First-principles data

- PdIrTi6 (space group Pm-3): LDA density of electronic states g(E) within roughly 0.4 eV on either side of the Fermi level 1.400 states/eV per atom
- Sc3Pt3CuGe2 (space group P-62m), (10-10) surface, 22.7 Å film: PBEsol specific surface energy 1.87 J/m²
- IrTa8(110) slab (space group I4/mmm), 20.5 Å film: HSE12s calculated energy gap 0.00 eV
- Mn5WTa4 (space group P4/mmm): r2SCAN density of electronic states g(E) within roughly 0.2 eV on either side of the Fermi level 0.331 states/eV per atom
- MgPd5Al2 (space group Fmmm): SG4 density of electronic states g(E) within roughly 0.4 eV on either side of the Fermi level 0.350 states/eV per atom
- TiMoZrSe3Te3 (space group Cm): rev-vdW-DF2 mean atomic volume 24.5 A^3/atom
- Al4CuAg5 (space group Pm), substitutional Au impurity at the Ag site (Au_Ag) (site 4 of 5), 1 in 20: r2SCAN ΔE_sub -0.51 eV
- Pt2K2RbCsTe4 (space group C2): PET-OMat-S (machine-learned potential) shear modulus (VRH average) 7.80 GPa, Hill Young's modulus E_H 20.82 GPa, maximum zone-centre vibrational frequency of the computational cell 171.6 cm^-1, mixing energy relative to RbKPtTe2 and CsKPtTe2 in the Imm2 structure 0.871 meV per atom, Hill-averaged Poisson ratio 0.334, longitudinal sound velocity v_l (polycrystalline) 2.384 km s⁻¹
- AlTi4SiN2(11-20) slab (space group P-6m2), 5.9 Å film: PBEsol calculated energy gap 0.00 eV
- Ga2TeSe4 (space group C2/m): HSE06+D3(BJ) bulk elastic modulus 28 GPa
- CsSrBr3 (cesium strontium bromide) (space group R3c), (11-20) surface, 4.2 Å film: PBEsol+D3(BJ) electron affinity χ 1.61 eV
- SnVHfS6 (space group Cm): HSE06+D3(BJ) maximum spin magnetic moment on a single atom 1.091 μ_B
- NbInO3 (space group R-3), free-standing 2D crystal, 1 layer: r2SCAN electron affinity χ 3.25 eV
- Hg3SeTe2 (space group Imm2), substitutional Zn impurity at the Hg site (Zn_Hg) (next to 2 Se and 2 Te), 1 in 15: PBEsol ΔE_sub -0.55 eV
- PdNiCu2 (space group R-3m), (11-20) surface, 6.5 Å film: SevenNet-l3i5 (machine-learned potential) specific surface energy 1.65 J/m²
- WMoNb2S6Se2 (space group P1): r2SCAN+rVV10 density of electronic states g(E) within roughly 0.4 eV on either side of the Fermi level 0.415 states/eV per atom
- ordered Li3As0.5Sb0.5 (space group P-6m2): mBEEF (remark: doubtful: it includes the strain energy of another functional's geometry) enthalpy of formation -0.76 eV per atom
- BaSrHfNbO6 (space group F-43m), F substituting for O, 1 in 24: r2SCAN lattice constant a 8.229 Å, mean dopant-site bond length (CN = 2) 2.178 Å, ΔV_atom/V_atom 0.458 %
- Sn3Zr2S3Se7 (space group Cm), free-standing 2D crystal, 1 layer: r2SCAN (remark: doubtful: it includes the strain energy of another functional's geometry) enthalpy of formation -0.86 eV per atom
- Sc2TiRu3Si3 (space group Amm2), (010) surface, 5.8 Å film: HSE12 WF 3.88 eV
- Ni6AuPd5Co2 (space group C2): r2SCAN (remark: doubtful: it includes the strain energy of another functional's geometry) mixing energy relative to CoPd3Ni3 and CoAu3Ni3 in the Imm2 structure -11.60 meV per atom
- ordered GaP0.375As0.625 (space group P2), neutral As interstitial (As_i), 32-atom cell: evGW0@r2SCAN calculated max. energy gap near E_F 0.498 eV, calculated HOMO-LUMO gap 0.391 eV
- CrB4 (chromium tetraboride) (space group Immm): r2SCAN bulk elastic modulus 287 GPa; vs measured: CrB4 (Pnnm): bulk modulus = 232 GPa
- IrFe3Ru5 (space group Imm2): PBEsol total magnetic moment per atom 0.56 μB per atom
- Ta3Ru4Al (space group R-3m), (11-20) surface, 4.4 Å film: r2SCAN+rVV10 density of electronic states g(E) within roughly 0.2 eV on either side of the Fermi level 0.635 states/eV per atom
- Rh6FeNb (space group P4/mmm), neutral antisite Fe on the Nb sublattice (Fe_Nb), 32-atom cell: PBEsol+DMFT maximum PM-phase persistent d-shell moment 2.749 μ_B, maximum instantaneous local moment of a d shell 2.950 μ_B
- Fe4MoMg (space group F-43m), neutral interstitial H (H_i), 24-atom cell: r2SCAN+rVV10 (remark: doubtful) density of electronic states g(E) within roughly 0.4 eV on either side of the Fermi level 0.642 states/eV per atom, degree of spin polarisation around E_F 21.39 %, cell spin magnetic moment 32.01 μ_B, maximum spin magnetic moment on a single atom 2.574 μ_B
- SnLaMg (space group P31m), neutral vacant Sn site (Va_Sn) (next to 3 La and 6 Mg), 27-atom cell, from the pure elements: r2SCAN defect formation energy 2.02 eV
- Y6CSe3S2 (space group C2/m), (010) surface, 11.6 Å film: LDA density of electronic states g(E) within roughly 0.2 eV on either side of the Fermi level 0.595 states/eV per atom
- Ge2C(100) slab (space group I-4m2), 3.5 Å film: HSE06 calculated energy gap 0.00 eV
- Co2CuAl3 (space group P4/mmm), (110) surface, 10.0 Å film: PBEsol total magnetic moment per atom 0.10 μB per atom
- B8 aluminum phosphide, substitutional O impurity at the P site (O_P), 1 in 24: PBEsol (remark: doubtful: two programs disagree under PBEsol) ΔE_sub -2.99 eV